TiVO4 in I-4m2 | WC | magnetization M: 0.2 μB/atom
Mn3Co2Ni in P4/mmm | DFT (PBEsol) | magnetization M: 2.1 μB/atom
TaCr2V2N5 in R3m, 4 GPa | DFT (PBE) (remark: doubtful) | magnetization M: 0.4 μB/atom
Mn2IrPd in P4/mmm | r2SCAN meta-GGA | magnetization M: 0.0 μB/atom
Mn6AuGaC2 in P4/mmm, +1% biaxial strain in the (100) plane | r2SCAN meta-GGA | magnetization M: 1.9 μB/atom
Ni3Fe in I4/mmm, -0.75% strain applied along the [110] axis | DFT (PBE) | magnetization M: 1.1 μB/atom [expt.: unstrained Fe0.25Ni0.75 (Pm-3m): saturation moment per atom = 1.22 μB (single crystal, 300 K, atomically ordered, volume magnetization)]
Co2AgPd in P-6m2, -1.6% strain applied along the [1-100] axis | DFT (PBE) | magnetization M: 1.0 μB/atom
Pt2MnGa in Fm-3m, on the lattice of Ni2MnGa | DFT (PBE) | magnetization M: 1.0 μB/atom
YGdCuO4 in Cmcm | r2SCAN meta-GGA | magnetization M: 1.0 μB/atom
HfTaTi2O8 in Pmmm, under biaxial strain of +0.5% in the (001) plane | DFT (PBEsol) | magnetization M: 0.1 μB/atom
VMnZn6 in P4/mmm, ε_biax = -2.4% in the (001) plane, all other strains zero | DFT (PBEsol) | magnetization M: 0.2 μB/atom
CrTi3ZrN5 in I4mm, under biaxial strain of -0.8% in the (001) plane | r²SCAN+rVV10 | magnetization M: 0.2 μB/atom
MgMn4O8 in R-3m, ferromagnetically ordered | r2SCAN meta-GGA | magnetization M: 0.9 μB/atom
double perovskite Sr2CuWO6 | rSCAN | magnetization M: 0.1 μB/atom
Ti2RuFeO6 in R3 | r2SCAN meta-GGA | magnetization M: 0.4 μB/atom
MnSb2F12, sheet, -0.75% uniaxial strain in its plane, at right angles to a shortest lattice vector | DFT (PBEsol) | magnetization M: 0.3 μB/atom
ZnMnS2 in R3m, same cell size and shape as CdMnS2 | DFT (PBEsol) | magnetization M: 1.2 μB/atom
FeCoPdCu in Pmmm | DFT (PBEsol) | magnetization M: 1.2 μB/atom
t-LaVO4 | PBE+U | magnetization M: 0.0 μB/atom
Cr2WMoN4 in Pmm2, under biaxial strain of -1.5% in the (001) plane | r2SCAN meta-GGA | magnetization M: 0.4 μB/atom
La2ScFeO6 in P4/mmm, 3 GPa | DFT-LDA | magnetization M: 0.2 μB/atom
LiMg6MnO8 in P4/mmm, +2% biaxial strain in the (100) plane | DFT (PBEsol) | magnetization M: 0.2 μB/atom
PdCrO2 in C2/m, -3% strain applied along the [010] axis | HSE03 | magnetization M: 0.0 μB/atom
FeSe in Cmme, 4 GPa | HSE06 hybrid DFT | magnetization M: 0.0 μB/atom
LaNi2Zn in P6_3/mmc | DFT (PBE) | magnetization M: 0.0 μB/atom
Ru2FeSi in Fm-3m | DFT (PBE) | magnetization M: 1.0 μB/atom
MnFe2Si in Fm-3m | r2SCAN meta-GGA | magnetization M: 0.8 μB/atom [expt.: saturation moment per atom = 0.575 μB (saturation magnetization)]
CuRh2O4 in Fd-3m, -0.75% uniaxial strain along [110] | AM05 | magnetization M: 0.1 μB/atom
Fe7Ni in C2/m | DFT (PBE) | magnetization M: 2.2 μB/atom
V3Sb2Se3 in P-62m, -1.2% strain applied along the [0001] axis | DFT (PBEsol) | magnetization M: 0.5 μB/atom
cubic SrVO3, under biaxial strain of +1% in the (111) plane | WC | magnetization M: 0.0 μB/atom
KScCo2O6 in P4/mmm | AM05 | magnetization M: 0.2 μB/atom